DFT results

- GaGd3O6 [Cmc21, No. 36]: Boltzmann equation in the hybrid HSE06 proportion of lattice thermal conductivity due to interband phonon tunnelling at room temperature (Boltzmann transport, HSE06) 8.89 %, mean relative phonon linewidth at room temperature (BTE, HSE06) 2.21 %
- zinc-blende calcia: DFT-HSE06 volume per atom 17.7 Å³ per atom; vs experimental value: CaO (Fm-3m): volume 13.91 Å³/atom (diffraction)
- VW3 [Fm-3m]: the bands' velocities (r2SCAN, with PBEsol's spin-orbit correction) r2SCAN plasma energy including any spin-orbit correction 6.41 eV
- ilmenite sodium metaantimonate [R-3, No. 148]: Kwant, on bands from HSE06 with spin-orbit coupling (remark: or more, for an indirect gap, without phonons) tunneling resistance-area product (RA) at zero bias 5 log₁₀ of Ω cm²
- Mg2N2Sr [P-3m1, No. 164]: r2SCANh (remark: without LO-TO splitting) highest-frequency Γ mode without LO–TO splitting 519 cm⁻¹
- Cu2Ga3 [P-3m1]: DFT-r2SCAN net transport spin polarization along the majority-spin direction 0.00 %, smallest principal value of the plasma frequency tensor 7.44 eV, maximum directional plasma frequency ωp,max 8.00 eV, product of bulk resistivity and electron mean free path 8.6 10⁻¹⁶ Ω m², ρ0λ along the optimal transport axis 8.4 10⁻¹⁶ Ω m², resistivity–mean free path product along the least favorable axis 9.2 10⁻¹⁶ Ω m²
- NiMn2Ti3(PO4)6 [R3]: r2SCAN+U (remark: without scattering by spins) BTE-calculated LTC along the a axis at room temperature using r2SCAN+U 2.43 W/m-K, lattice thermal conductivity along the b axis at room temperature (BTE, r2SCAN+U) 2.43 W/m-K, c-axis lattice thermal conductivity at room temperature from the Boltzmann transport equation with r2SCAN+U 2.12 W/m-K, r2SCAN+U Boltzmann-transport lattice thermal conductivity κl along the highest-κ direction at room temperature 2.43 W/m-K, κl,avg (300 K, isotopically pure, BTE, r²SCAN+U) 2.33 W/m-K
- InMg2N4Sb [Pmn21, No. 31], start: r²SCAN: GW (G₀W₀@r2SCAN) calculated band-gap energy 2.52 eV